Computed values

GGA-PBEsol gives palladium cobalt nickel germanide (Pd2CoNiGe2) (space group No. 187) (cell parameters taken from Pd2PtNiGe2) a mean distance to the nearest neighbour of 2.530 Å and a mean distance from the Co site to its 3 nearest neighbours of 2.403 Å.
PET-OMAD-S (machine-learned potential) gives indium sulfide (InS) (space group No. 194) (wurtzite starting geometry) (remark: doubtful: it includes the strain energy of another functional's geometry) an energy relative to the P63/mmc structure of 190.0 meV/atom.
Tersoff (force field) gives SiGe (space group No. 166) (+1% strain applied along the [11-20] axis) (remark: without LO-TO splitting) a highest zone-center phonon of 501 cm⁻¹. When Si0.5Ge0.5 (diamond-type random alloy, Fd-3m) is measured, the highest zone-centre phonon is 490 cm⁻¹ (film, 300 K, Raman scattering).
HSE06@PBE predicts that tungsten molybdenum oxide (W3MoO12) (space group No. 8) (+2.4% strain applied along the [100] axis) has a computed smallest direct gap of 3.181 eV.
GGA-PBE predicts that Ga2In6Te7S (space group No. 38) (-2% strain applied along the [100] axis) has a volume of 31 Å³ per atom.
GGA-PBEsol gives Al2AsSb (space group No. 156) (remark: without LO-TO splitting) a highest zone-center phonon of 354 cm⁻¹.
MACE-MPA-0 (machine-learned potential) predicts that CdMnSe2 (space group R-3m) has a formation energy of -0.4 eV per atom.
GGA-PBEsol gives titanium vanadium oxide (Ti3VO8) (space group No. 12) a formation energy of -3.0 eV per atom.
GW (G₀W₀@PBE) predicts that NaSbSSe (space group No. 160) has a computed smallest direct gap of 1.663 eV.
GGA-PBEsol predicts that indium gallium phosphide (InGa5P6) (space group No. 156) (shear strain of +5.4% between the [1-100] and [11-20] directions) has a hole mass (harmonic mean over directions) of 0.309 m_e, an energy relative to the unstrained cell of 9.204 meV/atom and a shear stress of 2.604 GPa.
GFN1-xTB (tight binding) gives AlGaP2 (space group P3m1) a volume of 22 Å³ per atom.
GGA-PBE predicts that the Ag-Cu-Ni-Sn compound Ag2Cu3NiSn2 (space group No. 6) (+3% isotropic strain within the (100) plane) has a lattice constant a of 4.656 Å, a lattice constant b of 4.600 Å, a lattice constant c of 6.059 Å, a density of 8.991 g/cm³, a mean distance to the nearest neighbour of 2.670 Å and a shortest distance from Sn to its first shell of neighbours of 2.639 Å.
r²SCAN predicts that Mg2Cd2SSeTe2 (space group Pmm2) (+1% biaxial strain in the (001) plane) has a volume of 30 Å³ per atom.
PBE+SOC predicts that Nb5C2N3 (space group No. 12) has a density of states within about 0.2 eV of the Fermi level of 0.429 states/eV per atom.
r2SCAN+D3(BJ) gives ZrTiSe4 (space group P2/m) (-1.5% biaxial strain in the (100) plane) a longest distance from Ti to its first shell of neighbours of 2.566 Å and a strain normal to the (100) plane of 0.794 %.
GLLB-SC predicts that a two-dimensional structure of Mo2S3Se (+0.5% equibiaxial in-plane strain) has a computed band gap of 2.3 eV.
GGA-PBE gives Si3C (space group No. 11) a computed band gap of 0.0 eV.
GGA-PBEsol gives gallium vanadium oxide (GaVO4) (space group No. 65) a hole mass (harmonic mean over directions) of 1.779 m_e.
PBE+D3 predicts that cubic perovskite PbCsF3 (+0.75% isotropic strain within the (001) plane) (remark: doubtful; without LO-TO splitting) has a highest zone-center phonon of 182 cm⁻¹.
GGA-PBEsol predicts that the Nb-Mo-Al compound NbMoAl6 (space group No. 65) has an elastic Debye temperature of 596.6 K.
GGA-PBEsol gives Ga2Al2PAs3 (space group Cm) (-2% uniaxial strain along [100]) a lattice constant a of 12.90 Å, a lattice constant b of 3.983 Å, a lattice constant c of 6.908 Å, a density of 4.262 g/cm³, a mean distance to the nearest neighbour of 2.396 Å and a shortest distance from P to its first shell of neighbours of 2.347 Å.
rVV10 gives hafnium zirconium oxide (HfZrO4) (space group No. 7) a volume of 12 Å³ per atom.
PET-OMat-S (machine-learned potential) gives a two-dimensional structure of copper tungsten sulfide (Cu2WS4) (+4% equibiaxial in-plane strain) a lowest optical phonon at the zone centre (negative if imaginary) of 91.67 cm⁻¹.
PET-MAD-S 1.6 (machine-learned potential) gives SnPb7S4Se4 (space group No. 65) (remark: without LO-TO splitting) a highest zone-center phonon of 212 cm⁻¹.
TPSS predicts that AlIn2AsSb2 (space group No. 22) (-3% isotropic strain within the (001) plane) has a density of states within about 0.2 eV of the Fermi level of 0.425 states/eV per atom and a mean in-plane stress, positive in tension of -3.477 GPa.
GGA-PBEsol predicts that scandium lead tin oxide (Sc2PbSnO6) (space group No. 146) (shear strain of +6.75% between the [1-100] and [11-20] directions) has an electron effective mass of 0.76 electron masses.
GGA-PBEsol predicts that ZrSiC2 (space group No. 156) has a density of 4.521 g/cm³, a mean distance to the nearest neighbour of 1.978 Å, a lattice constant a of 3.309 Å, a lattice constant c of 16.65 Å and a mean distance from the Zr site to its 4 nearest neighbours of 2.132 Å.
r²SCAN gives scandium ruthenium bismuth oxide (Sc2RuBiO6) (space group No. 146) a density of states within about 0.2 eV of the Fermi level of 0.457 states/eV per atom, a spin polarisation near the Fermi level of -99.99 % and a largest spin moment on one atom of 0.819 μB.
GGA-PBEsol predicts that titanium tantalum germanide (TiTaGe2) (space group No. 65) has a volume of 16 Å³ per atom.
GGA-PBE gives magnesium zinc oxide (Mg5ZnO6) (space group No. 12) a lattice constant a of 13.13 Å, a lattice constant b of 3.017 Å, a lattice constant c of 6.028 Å, a density of 4.043 g/cm³, a mean distance to the nearest neighbour of 2.121 Å and a β of the conventional cell of 103.3 °.
GW (G₀W₀@PBE) predicts that gallium aluminum nitride (Ga2AlN3) (space group No. 119) has a computed band gap of 3.8 eV. As measured, Ga2AlN3 (alloy, P63mc) has a band gap of 4.09 eV (film, photoluminescence peak).
LDA gives a sheet of PbS a mean distance to the nearest neighbour of 2.643 Å, a height between the outermost atoms of 2.818 Å, a lattice constant a of 4.121 Å and a mean distance from the Pb site to its 5 nearest neighbours of 2.864 Å.